Task: estimate the PBEsol result for HfSiO4 [Fmmm].
Answer: atomic volume 23.5 Å³ per atom
As measured, HfSiO4 (I41/amd) has a volume of 10.73 Å³/atom (diffraction).

Task: estimate the MACE-MPA-0 (machine-learned potential) result for tetragonal V₄TiSi₃ [I4/mcm, No. 140] ((001) in-plane biaxial strain of +2.4%).
Answer: atomic volume 13.8 Å³ per atom

Task: estimate the PBE result for NbW2Mo2 [Fmm2] (+0.75% biaxial strain in the (001) plane).
Answer: atomic volume 16.5 Å³ per atom

Task: estimate the PBE+D3(BJ) result for rhombohedral GaCuAsCl [R3m, No. 160].
Answer: atomic volume 17.8 Å³ per atom